Relaxed structures from a DFT study of B on O's site in ZrSiO4 (I41/amd)

They can include metastable forms and reference structures, such as a clean host or a free molecule. Learned potentials proposed many of the starting structures, and made any amorphous part.

A periodic cell (BO167Si42Zr42, charge -1, atomic moments summing to 1.2 μB), relaxed in r2SCAN:
252
Lattice="-13.2452 0 5.988 -6.6226 -13.2452 0 3.3113 3.3113 14.9701" pbc="T T T"
O -4.526 -8.261 0.326
Si -3.311 -4.971 0.744
O -6.625 -10.241 1.217
B -6.628 -12.92 1.28
O -9.901 -12.802 1.829
O -3.305 -6.189 1.819
O -3.32 -3.756 1.82
Si -6.622 -4.95 2.245
Zr -3.282 -1.657 2.232
Si -6.628 -11.42 2.34
O -7.849 -8.233 2.694
O -5.397 -8.232 2.694
O -1.242 -1.739 2.679
O -5.389 -1.647 2.666
O -12.024 -11.587 3.316
O -7.843 -4.953 3.314
O -5.403 -4.955 3.317
O -7.855 -11.36 3.436
O -5.4 -11.36 3.433
Zr -9.933 -4.969 3.733
Zr -3.313 -4.96 3.741
Si -6.608 -1.65 3.735
Zr -9.922 -11.578 3.761
Si -6.623 -8.238 3.757
O -9.907 -2.881 4.143
O -9.961 -9.487 4.176
O -9.942 -7.052 4.173
O -3.306 -7.047 4.176
O -3.326 -2.876 4.17
O -3.297 -0.429 4.167
O -13.247 -9.512 4.81
O -13.246 -7.08 4.812
O -6.625 -7.016 4.827
O -6.614 -2.868 4.81
O -6.613 -0.433 4.81
O -0.001 -0.411 4.775
O -6.624 -9.428 4.868
Zr -13.252 -11.598 5.238
Si -9.942 -8.27 5.246
Zr -13.245 -5.008 5.234
Zr -6.622 -4.95 5.243
Si -9.911 -1.668 5.224
Si -3.311 -1.651 5.234
Zr -6.628 -11.547 5.267
O -17.759 -11.559 5.64
O -15.334 -11.602 5.677
O -11.165 -11.59 5.671
O -8.727 -11.595 5.7
O -11.151 -4.976 5.657
O -8.713 -4.961 5.664
O -4.532 -4.964 5.668
O -2.092 -4.96 5.667
O -15.336 -8.285 6.309
O -11.16 -8.279 6.32
O -8.724 -8.267 6.321
O -4.524 -8.266 6.322
O -11.123 -1.722 6.287
O -2.094 -1.652 6.31
O -8.695 -1.648 6.299
O -4.529 -1.649 6.31
Zr -13.242 -1.77 6.615
Si -16.568 -11.586 6.74
Zr -13.251 -8.304 6.739
Zr -6.624 -8.258 6.743
Si -9.934 -4.969 6.734
Si -3.312 -4.965 6.738
Zr -6.622 -1.652 6.738
Si -9.953 -11.591 6.751
O -13.247 -3.839 7.141
O -13.249 -10.381 7.165
O -6.633 -10.361 7.173
O -13.246 -6.246 7.174
O -6.623 -6.176 7.169
O -6.622 -3.739 7.166
O -6.625 0.43 7.167
O -0.009 0.435 7.159
O -16.558 -10.363 7.811
O -9.952 -10.37 7.822
O -9.938 -6.189 7.808
O -3.31 -6.184 7.811
O -9.924 -3.757 7.812
O -3.314 -3.746 7.81
O -9.968 0.443 7.817
O -3.335 0.435 7.822
Si -13.255 -11.597 8.239
Zr -16.564 -8.277 8.24
Zr -9.938 -8.278 8.239
Zr -3.31 -8.279 8.238
Si -13.246 -5.021 8.238
Si -6.622 -4.958 8.239
Zr -9.959 -1.657 8.221
Zr -3.313 -1.657 8.233
Si -0.008 1.653 8.231
O -1.224 -1.658 8.649
O -14.469 -8.289 8.663
O -12.026 -8.293 8.668
O -7.846 -8.272 8.661
O -5.404 -8.274 8.661
O -12 -1.738 8.667
O -7.851 -1.654 8.656
O -5.406 -1.658 8.66
O -14.474 -11.59 9.308
O -12.034 -11.593 9.31
O -14.464 -4.99 9.312
O -12.027 -4.992 9.31
O -7.841 -4.966 9.309
O -5.401 -4.962 9.308
O -1.227 1.649 9.304
O 1.217 1.651 9.29
Zr -16.579 -11.577 9.746
Si -13.249 -8.282 9.735
Si -6.625 -8.279 9.732
Zr -9.934 -4.963 9.728
Zr -3.31 -4.973 9.733
Si -13.244 -1.65 9.7
Si -6.632 -1.658 9.727
Si -0.003 -1.662 9.718
Zr -3.318 1.655 9.736
O -16.536 -9.485 10.167
O -9.931 -9.498 10.161
O -9.931 -7.058 10.156
O -3.31 -7.067 10.153
O -9.919 -2.879 10.158
O -3.312 -2.878 10.154
O -9.949 -0.43 10.153
O -3.313 -0.439 10.156
O -13.248 -9.5 10.809
O -6.632 -9.504 10.794
O -13.247 -7.061 10.806
O -6.625 -7.059 10.803
O -13.244 -2.859 10.808
O -6.626 -2.876 10.801
O -6.627 -0.438 10.8
O -0.001 -0.443 10.79
Si -16.551 -8.266 11.235
Si -9.929 -8.277 11.23
Si -3.311 -8.292 11.225
Zr -13.247 -4.955 11.226
Zr -6.62 -4.97 11.23
Si -9.936 -1.652 11.22
Si -3.313 -1.659 11.226
Zr -6.627 1.654 11.224
Zr -0.003 1.651 11.213
O -4.529 -4.972 11.65
O -2.093 -4.973 11.648
O 2.088 1.62 11.604
O -2.097 1.655 11.647
O -17.774 -11.599 11.684
O -15.332 -11.592 11.655
O -11.154 -4.967 11.65
O -8.714 -4.972 11.65
O -4.534 1.655 11.651
O -15.332 -8.269 12.308
O -11.151 -8.275 12.299
O -8.711 -8.277 12.304
O -4.543 -8.298 12.276
O -11.152 -1.653 12.296
O -8.716 -1.651 12.295
O -4.533 -1.654 12.295
O -2.092 -1.657 12.295
Zr -13.242 -8.275 12.724
Zr -6.612 -8.28 12.726
Si -9.934 -4.971 12.72
Si -3.311 -4.98 12.729
Zr -6.624 -1.657 12.718
Zr 0 -1.662 12.713
Zr -13.247 -1.647 12.702
Si -9.923 1.651 12.732
Si -3.313 1.656 12.722
O -13.236 -10.369 13.146
O -6.622 -10.379 13.136
O -13.244 -6.181 13.146
O -6.629 -6.182 13.146
O -13.245 -3.742 13.147
O -6.623 -3.747 13.145
O -6.616 0.435 13.143
O -0.023 0.427 13.124
O -16.544 -10.371 13.797
O -9.938 -10.368 13.791
O -9.934 -6.188 13.794
O -3.31 -6.185 13.804
O -9.933 -3.75 13.789
O -3.311 -3.737 13.779
O -9.916 0.43 13.802
O -3.312 0.436 13.79
Zr -9.928 -8.279 14.222
Zr -3.311 -8.336 14.238
Si -13.245 -4.962 14.218
Si -6.625 -4.965 14.222
Zr -9.936 -1.663 14.217
Zr -3.31 -1.654 14.218
Si -0.017 1.642 14.204
Si -6.614 1.655 14.214
O -14.46 -8.277 14.646
O -12.023 -8.275 14.643
O -5.422 -8.248 14.622
O -12.027 -1.66 14.636
O -7.841 -1.665 14.639
O -5.403 -1.657 14.639
O -1.219 -1.655 14.641
O -7.846 -8.289 14.659
O -14.465 -4.968 15.29
O -12.026 -4.967 15.29
O -7.847 -4.967 15.29
O -5.41 -4.951 15.296
O 1.195 1.587 15.267
O -7.834 1.653 15.279
O -5.395 1.653 15.287
O -1.233 1.665 15.279
Si -13.241 -8.279 15.718
Si -6.613 -8.275 15.722
Zr -9.933 -4.973 15.714
Zr -3.311 -4.94 15.705
Si -6.622 -1.661 15.711
Zr -9.93 1.646 15.698
Zr -3.303 1.662 15.718
O -16.555 -9.507 16.132
O -9.937 -9.495 16.143
O -9.937 -7.06 16.143
O -9.934 -2.889 16.129
O -3.31 -2.851 16.138
O -9.933 -0.454 16.135
O -3.309 -0.421 16.142
O -13.234 -9.503 16.781
O -13.24 -7.059 16.788
O -6.624 -7.052 16.792
O -13.252 -2.882 16.78
O -6.62 -2.877 16.787
O -6.622 -0.439 16.778
Si -9.934 -8.278 17.218
Zr -13.248 -4.972 17.213
Zr -6.616 -4.968 17.22
Si -9.934 -1.674 17.207
Zr -6.614 1.653 17.2
O -11.154 -4.976 17.636
O -8.715 -4.971 17.635
O -8.706 1.621 17.591
O -4.52 1.66 17.636
O -15.323 -8.298 18.263
O -11.156 -8.281 18.289
O -11.158 -1.693 18.273
O -8.71 -1.691 18.274
Zr -13.254 -8.281 18.714
Si -9.934 -4.983 18.706
Si -9.931 1.614 18.652
O -13.24 -6.185 19.133
O -13.247 -3.751 19.131
O -6.619 2.867 19.125
O -9.932 0.365 19.687
O -9.931 2.836 19.692
Si -13.245 -4.968 20.209
O -12.029 -1.67 20.624

A periodic cell (BO167Si42Zr42, charge +1), relaxed in r2SCAN:
252
Lattice="-13.2452 0 5.988 -6.6226 -13.2452 0 3.3113 3.3113 14.9701" pbc="T T T"
O -4.535 -8.322 0.336
Si -3.307 -4.969 0.747
O -6.603 -10.519 1.159
O -9.939 -12.807 1.832
O -3.316 -6.193 1.818
O -3.298 -3.745 1.816
Si -6.62 -4.981 2.243
Zr -3.326 -1.648 2.236
Si -6.458 -11.582 2.402
O -1.229 -1.586 2.63
O -7.837 -8.299 2.666
O -5.405 -8.316 2.696
O -5.406 -1.66 2.671
O -12.025 -11.584 3.33
O -7.799 -11.597 3.345
O -7.84 -4.972 3.316
O -5.398 -4.951 3.314
O -5.375 -11.161 3.565
Zr -9.913 -11.585 3.744
Zr -9.928 -4.976 3.734
Zr -3.312 -4.947 3.737
Si -6.626 -1.648 3.741
Si -6.636 -8.264 3.762
O -9.868 -2.887 4.14
O -9.931 -9.498 4.175
O -9.93 -7.063 4.168
O -3.324 -7.029 4.168
O -3.297 -2.86 4.156
O -3.307 -0.425 4.169
O -13.272 -9.511 4.821
O -13.255 -7.076 4.819
O -6.618 -7.02 4.804
O -6.63 -2.864 4.818
O -6.615 -0.434 4.819
O -0.011 -0.357 4.835
O -6.723 -9.422 4.899
Si -9.942 -8.278 5.247
Zr -13.24 -4.999 5.231
Zr -6.621 -4.952 5.237
Si -9.926 -1.691 5.233
Si -3.296 -1.646 5.235
Zr -13.261 -11.596 5.259
Zr -6.64 -11.507 5.317
O -17.816 -11.452 5.57
O -15.388 -11.707 5.75
O -11.175 -11.588 5.67
O -8.736 -11.57 5.68
O -11.15 -4.983 5.661
O -8.712 -4.964 5.672
O -4.529 -4.939 5.662
O -2.087 -4.937 5.657
O -15.352 -8.294 6.328
O -11.17 -8.288 6.311
O -8.739 -8.25 6.338
O -4.539 -8.264 6.315
O -11.121 -1.884 6.305
O -4.513 -1.653 6.31
O -2.07 -1.651 6.3
O -8.714 -1.601 6.331
Zr -13.268 -1.742 6.619
Si -16.683 -11.57 6.709
Si -9.96 -11.585 6.745
Zr -13.255 -8.293 6.742
Si -9.935 -4.99 6.734
Si -3.307 -4.945 6.732
Zr -6.589 -1.647 6.726
Zr -6.642 -8.238 6.758
O -13.277 -10.379 7.17
O -6.641 -10.343 7.204
O -13.252 -6.21 7.162
O -6.623 -6.158 7.162
O -13.19 -3.776 7.176
O -6.634 -3.723 7.17
O -6.613 0.428 7.173
O -0.016 0.456 7.191
B -12.162 0.057 7.723
O -10.593 0.379 7.651
O -9.957 -10.369 7.822
O -9.946 -6.193 7.821
O -3.313 -6.165 7.804
O -9.924 -3.772 7.827
O -3.308 -3.728 7.808
O -3.327 0.44 7.816
O -16.563 -10.44 7.854
Si -13.278 -11.596 8.244
Zr -16.558 -8.275 8.24
Zr -9.949 -8.284 8.242
Zr -3.319 -8.261 8.237
Si -13.233 -4.996 8.237
Si -6.624 -4.945 8.24
Zr -9.876 -1.739 8.203
Zr -3.298 -1.647 8.241
Si -6.634 -11.575 8.264
O -12.08 -1.268 8.578
O -14.476 -8.273 8.663
O -12.038 -8.283 8.666
O -7.857 -8.258 8.67
O -5.413 -8.255 8.664
O -5.402 -1.651 8.655
O -7.846 -1.631 8.658
O -1.213 -1.648 8.656
O -14.526 -11.645 9.282
O -12.061 -11.575 9.321
O -14.458 -4.967 9.303
O -12.016 -4.994 9.312
O -7.846 -4.954 9.311
O -5.404 -4.95 9.31
O -1.234 1.664 9.327
O 1.216 1.663 9.319
Zr -9.95 -11.587 9.739
Si -13.257 -8.273 9.739
Si -6.632 -8.267 9.736
Zr -9.931 -4.99 9.749
Zr -3.308 -4.953 9.726
Si 0.005 -1.652 9.732
Si -6.614 -1.644 9.733
Si -13.301 -1.533 9.721
Zr -16.58 -11.506 9.854
O -3.326 -7.044 10.14
O -9.993 -2.838 10.117
O -9.936 -0.403 10.092
O -16.494 -9.451 10.188
O -9.944 -9.499 10.166
O -9.94 -7.062 10.168
O -3.307 -2.867 10.155
O -3.318 -0.431 10.161
O -13.174 -2.813 10.704
O -13.272 -9.495 10.809
O -6.635 -9.489 10.805
O -13.25 -7.047 10.807
O -6.635 -7.049 10.811
O -6.63 -2.869 10.797
O -6.617 -0.427 10.804
O 0.003 -0.434 10.805
Zr -13.242 -11.585 11.238
Si -9.942 -8.283 11.24
Si -3.329 -8.265 11.205
Si -16.552 -8.226 11.249
Zr -6.616 -4.963 11.234
Zr -13.242 -4.945 11.21
Si -3.312 -1.652 11.233
Si -9.944 -1.61 11.198
Zr -0.015 1.658 11.231
O 2.079 1.673 11.642
O -17.767 -11.599 11.74
O -15.336 -11.57 11.68
O -11.151 -4.956 11.65
O -8.718 -4.957 11.651
O -4.529 -4.955 11.653
O -2.09 -4.975 11.656
O -4.54 1.659 11.659
O -2.106 1.655 11.657
O -11.161 -8.277 12.309
O -8.721 -8.278 12.311
O -4.544 -8.264 12.285
O -15.339 -8.23 12.323
O -4.534 -1.662 12.302
O -2.093 -1.657 12.305
O -11.152 -1.599 12.284
O -8.719 -1.638 12.265
Zr -13.249 -8.264 12.736
Zr -6.636 -8.281 12.725
Si -9.935 -4.961 12.729
Si -3.311 -4.962 12.727
Zr -6.626 -1.654 12.723
Zr 0.001 -1.659 12.725
Zr -13.231 -1.622 12.721
Si -3.32 1.655 12.734
Si -9.911 1.662 12.781
O -6.652 -10.37 13.14
O -13.244 -6.162 13.138
O -6.623 -3.75 13.149
O -13.24 -3.722 13.116
O -0.012 0.434 13.146
O -13.246 -10.364 13.154
O -6.614 -6.192 13.159
O -6.628 0.441 13.151
O -16.536 -10.355 13.827
O -9.942 -10.369 13.806
O -9.933 -6.182 13.8
O -3.334 -6.185 13.801
O -3.303 -3.757 13.814
O -9.934 -3.736 13.79
O -9.896 0.438 13.836
O -3.322 0.433 13.801
Zr -9.936 -8.277 14.236
Zr -3.318 -8.272 14.158
Si -6.621 -4.968 14.227
Si -13.244 -4.938 14.206
Zr -9.929 -1.654 14.222
Zr -3.31 -1.664 14.227
Si -6.625 1.661 14.225
Si -0.029 1.658 14.212
O -12.028 -8.272 14.648
O -12.023 -1.65 14.641
O -7.842 -1.665 14.634
O -5.404 -1.664 14.643
O -1.216 -1.656 14.647
O -14.468 -8.269 14.655
O -7.829 -8.268 14.652
O -5.375 -8.341 14.669
O -7.841 -4.967 15.299
O -5.399 -4.978 15.299
O -14.462 -4.942 15.283
O -12.026 -4.944 15.283
O -7.839 1.662 15.303
O -5.407 1.653 15.298
O -1.238 1.655 15.294
O 1.195 1.681 15.274
Si -13.245 -8.276 15.721
Si -6.609 -8.282 15.726
Zr -9.937 -4.967 15.719
Zr -3.316 -5.008 15.736
Si -6.625 -1.664 15.712
Zr -9.935 1.66 15.731
Zr -3.324 1.652 15.722
O -16.577 -9.488 16.136
O -9.928 -2.878 16.136
O -3.317 -0.45 16.14
O -9.938 -9.496 16.154
O -9.946 -7.06 16.155
O -3.3 -2.901 16.152
O -9.936 -0.439 16.155
O -13.239 -9.495 16.798
O -13.24 -7.055 16.792
O -6.603 -7.06 16.794
O -13.245 -2.871 16.793
O -6.619 -2.882 16.788
O -6.635 -0.443 16.782
Si -9.936 -8.279 17.232
Zr -13.243 -4.962 17.211
Zr -6.628 -4.972 17.221
Si -9.934 -1.665 17.217
Zr -6.623 1.649 17.211
O -11.155 -4.966 17.634
O -8.717 -4.98 17.648
O -8.717 1.664 17.634
O -4.534 1.672 17.641
O -15.347 -8.272 18.25
O -11.157 -8.285 18.317
O -11.153 -1.682 18.289
O -8.712 -1.677 18.289
Zr -13.254 -8.283 18.697
Si -9.943 -4.982 18.713
Si -9.945 1.658 18.688
O -13.213 -6.193 19.132
O -13.257 -3.753 19.148
O -6.68 2.865 19.16
O -9.951 0.41 19.726
O -9.949 2.876 19.774
Si -13.251 -4.98 20.212
O -12.017 -1.655 20.638

A periodic cell (BO167Si42Zr42, charge +3), relaxed in r2SCAN with forces of up to 0.11 eV/Å left:
252
Lattice="-13.2452 0 5.988 -6.6226 -13.2452 0 3.3113 3.3113 14.9701" pbc="T T T"
O -4.537 -8.295 0.321
Si -3.31 -5.014 0.74
O -6.612 -10.464 1.123
O -9.418 -12.884 1.723
O -3.319 -6.215 1.825
O -3.306 -3.787 1.827
Si -6.543 -11.656 2.182
Si -6.623 -4.966 2.248
Zr -3.445 -1.793 2.246
B -1.436 0.225 2.279
O -7.846 -8.318 2.655
O -5.415 -8.316 2.659
O -5.435 -1.652 2.669
O -1.253 -1.165 2.727
O -7.894 -11.882 3.244
O -12.007 -11.644 3.298
O -7.841 -4.972 3.321
O -5.4 -4.966 3.317
Si -6.631 -8.308 3.738
Zr -9.934 -4.954 3.743
Zr -3.316 -5.018 3.763
Si -6.662 -1.658 3.752
Zr -10.036 -11.508 3.863
O -3.279 -2.853 4.138
O -3.389 -0.41 4.121
O -9.927 -9.477 4.192
O -3.324 -7.083 4.164
O -9.932 -7.048 4.159
O -9.931 -2.87 4.169
O -6.672 -9.556 4.782
O -13.232 -9.524 4.81
O -13.248 -7.082 4.81
O -6.622 -7.088 4.809
O -6.63 -2.88 4.811
O -6.636 -0.433 4.813
O 0.099 -0.393 4.874
Zr -13.248 -5.016 5.214
Zr -6.631 -4.979 5.239
Si -9.912 -1.648 5.233
Si -3.314 -1.623 5.221
Zr -13.29 -11.598 5.268
Zr -6.566 -11.578 5.34
Si -9.931 -8.24 5.258
O -2.098 -4.966 5.649
O -17.829 -11.655 5.691
O -15.368 -11.596 5.66
O -11.161 -11.553 5.696
O -8.72 -11.576 5.655
O -11.169 -4.954 5.673
O -8.725 -4.968 5.664
O -4.531 -4.96 5.652
O -15.339 -8.298 6.31
O -11.155 -8.264 6.317
O -8.709 -8.26 6.321
O -4.544 -8.305 6.3
O -8.708 -1.653 6.322
O -4.528 -1.651 6.294
O -11.146 -1.64 6.3
O -2.083 -1.597 6.278
Si -16.58 -11.61 6.737
Zr -13.245 -8.291 6.741
Zr -6.625 -8.264 6.749
Si -9.942 -4.964 6.74
Si -3.313 -4.958 6.73
Zr -13.189 -1.766 6.669
Zr -6.608 -1.667 6.739
Si -9.92 -11.573 6.766
O -13.241 -6.185 7.144
O -13.261 -10.38 7.164
O -6.608 -10.372 7.181
O -6.623 -6.185 7.155
O -6.626 -3.75 7.153
O -13.294 -3.731 7.201
O -6.628 0.435 7.16
O 0.006 0.452 7.196
O -16.574 -10.391 7.805
O -9.916 -10.354 7.824
O -9.939 -6.179 7.817
O -3.316 -6.18 7.793
O -9.95 -3.735 7.804
O -3.304 -3.731 7.793
O -9.953 0.42 7.814
O -3.304 0.445 7.814
Si -13.239 -11.596 8.242
Zr -16.556 -8.305 8.229
Zr -3.305 -8.276 8.211
Si -13.253 -4.994 8.241
Si -6.624 -4.965 8.232
Zr -9.898 -1.665 8.245
Zr -3.31 -1.644 8.232
Si -6.616 -11.578 8.277
Zr -9.931 -8.269 8.252
O -5.401 -1.653 8.65
O -12.089 -1.612 8.595
O -14.466 -8.284 8.657
O -12.027 -8.28 8.658
O -7.835 -8.279 8.66
O -5.399 -8.277 8.656
O -7.837 -1.656 8.663
O -1.214 -1.652 8.655
O -18.662 -11.607 9.308
O -14.464 -11.602 9.307
O -12.019 -11.586 9.308
O -14.48 -4.998 9.297
O -12.033 -4.966 9.305
O -7.846 -4.962 9.302
O -5.403 -4.964 9.301
O -1.216 1.668 9.333
O 1.227 1.664 9.339
Zr -16.526 -11.599 9.734
Zr -9.927 -11.578 9.748
Si -13.246 -8.284 9.732
Si -6.615 -8.28 9.731
Zr -9.931 -4.971 9.736
Zr -3.31 -4.952 9.712
Si -6.611 -1.655 9.735
Si 0 -1.651 9.74
Si -13.189 -1.565 9.77
O -16.559 -9.519 10.149
O -3.296 -7.042 10.122
O -9.958 -2.869 10.142
O -3.312 -2.862 10.145
O -9.921 -9.491 10.171
O -9.923 -7.057 10.17
O -9.96 -0.444 10.155
O -3.307 -0.425 10.154
O -13.34 -2.848 10.711
O -13.243 -9.5 10.806
O -6.618 -9.494 10.819
O -13.246 -7.059 10.801
O -6.623 -7.062 10.805
O -6.62 -2.875 10.804
O -6.616 -0.434 10.803
O 0.003 -0.432 10.813
Si -16.562 -8.302 11.226
Si -9.924 -8.276 11.245
Si -3.299 -8.265 11.172
Zr -13.247 -4.977 11.215
Zr -6.623 -4.965 11.223
Si -9.943 -1.663 11.235
Si -3.312 -1.646 11.224
Zr -6.608 1.654 11.237
Zr 0.007 1.652 11.253
O -15.33 -11.603 11.648
O -8.716 -4.96 11.648
O -4.532 -4.953 11.644
O -2.088 -4.941 11.637
O -17.76 -11.584 11.664
O -11.157 -4.958 11.653
O -4.521 1.66 11.658
O -2.076 1.67 11.672
O 2.098 1.689 11.689
O -15.341 -8.285 12.293
O -11.143 -8.276 12.315
O -8.705 -8.281 12.332
O -4.511 -8.265 12.255
O -11.168 -1.683 12.301
O -8.72 -1.659 12.298
O -2.094 -1.65 12.301
O -4.529 -1.649 12.301
Zr -13.242 -8.281 12.721
Zr -6.622 -8.286 12.702
Si -9.933 -4.968 12.725
Si -3.308 -4.92 12.701
Zr -6.623 -1.659 12.725
Zr -0.005 -1.666 12.724
Si -9.911 1.649 12.737
Si -3.303 1.665 12.73
Zr -13.248 -1.655 12.756
O -13.244 -6.179 13.135
O -13.25 -3.742 13.118
O -6.627 0.433 13.15
O -13.249 -10.372 13.152
O -6.564 -10.369 13.193
O -6.636 -6.207 13.152
O -6.617 -3.757 13.154
O -0.001 0.428 13.169
O -16.544 -10.376 13.8
O -9.932 -10.369 13.813
O -9.919 -6.19 13.799
O -3.292 -6.149 13.772
O -9.927 -3.753 13.804
O -3.313 -3.731 13.804
O -9.934 0.428 13.803
O -3.305 0.447 13.807
Zr -3.29 -8.183 14.076
Zr -9.929 -8.278 14.236
Si -13.244 -4.959 14.207
Si -6.621 -4.981 14.217
Zr -9.93 -1.661 14.227
Zr -3.315 -1.643 14.215
Si 0.033 1.639 14.243
Si -6.637 1.652 14.22
O -14.455 -8.274 14.634
O -12.012 -8.278 14.644
O -5.33 -8.203 14.596
O -7.842 -1.66 14.645
O -5.399 -1.65 14.649
O -7.79 -8.378 14.727
O -12.029 -1.655 14.65
O -1.221 -1.668 14.651
O -14.461 -4.953 15.28
O -12.024 -4.958 15.281
O -7.828 -4.99 15.309
O -5.397 -5.007 15.294
O -7.847 1.649 15.304
O 1.25 1.558 15.338
O -5.415 1.65 15.293
O -1.194 1.678 15.327
Si -13.239 -8.276 15.707
Si -6.512 -8.243 15.686
Zr -9.937 -4.966 15.714
Zr -3.305 -4.94 15.72
Si -6.623 -1.652 15.716
Zr -9.933 1.658 15.726
Zr -3.355 1.652 15.7
O -16.542 -9.494 16.117
O -9.916 -7.068 16.146
O -9.93 -2.878 16.145
O -3.315 -2.88 16.149
O -3.301 -0.433 16.147
O -9.944 -9.513 16.154
O -9.929 -0.428 16.157
O -13.235 -9.493 16.787
O -13.234 -7.06 16.784
O -13.245 -2.871 16.797
O -6.613 -2.879 16.785
O -6.631 -0.439 16.798
O -6.598 -7.138 16.854
Si -9.94 -8.287 17.212
Zr -13.246 -4.964 17.204
Zr -6.627 -4.944 17.206
Si -9.933 -1.657 17.214
Zr -6.637 1.655 17.213
O -11.152 -4.985 17.635
O -8.704 -4.989 17.644
O -4.549 1.653 17.634
O -8.711 1.713 17.67
O -15.332 -8.262 18.253
O -11.143 -8.272 18.299
O -11.148 -1.66 18.296
O -8.716 -1.671 18.293
Zr -13.228 -8.282 18.687
Si -9.933 -4.992 18.707
Si -9.928 1.696 18.736
O -13.265 -6.208 19.14
O -13.242 -3.759 19.137
O -6.608 2.884 19.137
O -9.896 0.443 19.788
O -9.941 2.891 19.881
Si -13.248 -4.982 20.205
O -12.017 -1.672 20.641
